DFT-r2SCAN predicts that Sn3AlPt12 in P4/mmm, No. 123 has a volume of 15.9 Å³/atom.
DFT-r2SCAN gives ordered Zr0.5Ti1.5CSe in P3m1, No. 156 a volume of 14.2 Å³/atom.
DFT-r2SCAN predicts that Re3U5C8 in P4/mbm, No. 127 has a volume of 13.3 Å³/atom. Experimentally, it has a volume of 13.21 Å³/atom (diffraction).
r2SCAN+rVV10 predicts that AgTlK2Br5 in Cmc2_1, No. 36 has a volume of 31.1 Å³/atom.
r2SCAN+rVV10 predicts that YPSe4 in P-1, No. 2 has a volume of 27.0 Å³/atom.
DFT-r2SCAN gives K3LaP2O8 in P2_1/m, No. 11 a volume of 14.6 Å³/atom.
DFT-r2SCAN predicts that SnZn6Ag6 in Immm, No. 71 has a volume of 16.6 Å³/atom.
r2SCAN+rVV10 gives ErSc2In3Se6 in C2/m a volume of 25.8 Å³/atom.
DFT-r2SCAN gives PuSc2Li3Se6 in C2/m, No. 12 a volume of 21.9 Å³/atom.
DFT-r2SCAN predicts that Pu2CeSr3N6 in C2/m, No. 12 has a volume of 16.7 Å³/atom.
r2SCAN+rVV10 gives AgC4O2Br2 in P21/c a volume of 16.3 Å³/atom.
DFT-r2SCAN gives V12P7 in P-6, No. 174 a volume of 12.6 Å³/atom.
DFT-r2SCAN predicts that IrRhSrB2 in I-4m2, No. 119 has a volume of 16.2 Å³/atom.
r2SCAN+U+rVV10 gives SnFeTl2Cl6 in P-1, No. 2 a volume of 27.2 Å³/atom.
DFT-r2SCAN predicts that Ir2Eu in Fd-3m, No. 227 has a volume of 18.4 Å³/atom.
DFT-r2SCAN gives Rh2TiY in P4/mmm, No. 123 a volume of 17.2 Å³/atom.
r2SCAN+rVV10 predicts that Ba3Ge2P4 in C2/c has a volume of 29.1 Å³/atom.
DFT-r2SCAN predicts that In4PdNi in I4/mcm, No. 140 has a volume of 19.7 Å³/atom.
DFT-r2SCAN gives CuMn3Hf4 in Pmmm, No. 47 a volume of 17.3 Å³/atom.
r2SCAN+U predicts that CoZnGeO4 in P4_122, No. 91 has a volume of 10.5 Å³/atom.
DFT-r2SCAN predicts that InLaBa in P4/nmm, No. 129 has a volume of 41.2 Å³/atom.
r2SCAN+U gives Cr3Li3SiO8 in R-3m, No. 166 a volume of 9.1 Å³/atom.
DFT-r2SCAN gives Sr4In3Si in Pmm2 a volume of 34.1 Å³/atom.
DFT-r2SCAN gives CoNi in R-3m a volume of 10.6 Å³/atom.
r2SCAN+rVV10 predicts that AlMgKSb2 in C2/m, No. 12 has a volume of 31.0 Å³/atom.
r2SCAN+rVV10 predicts that C15H14CoN2O4 in P-1, No. 2 has a volume of 9.4 Å³/atom.
r2SCAN+rVV10 gives C13H11BrO5 in P-1 a volume of 9.9 Å³/atom.
DFT-r2SCAN predicts that Zn3Rh4Ti2 in P-3m1, No. 164 has a volume of 13.9 Å³/atom.
DFT-r2SCAN predicts that FeLaSi2 in Pnma, No. 62 has a volume of 18.7 Å³/atom.
DFT-r2SCAN gives Mo12Hf3PbK10O48 in R-3, No. 148 a volume of 16.9 Å³/atom.
DFT-r2SCAN predicts that zinc diselenite in C2/c, No. 15 has a volume of 13.4 Å³/atom.
r2SCAN+rVV10 predicts that Na2LaPrS4 in P2/m has a volume of 24.8 Å³/atom.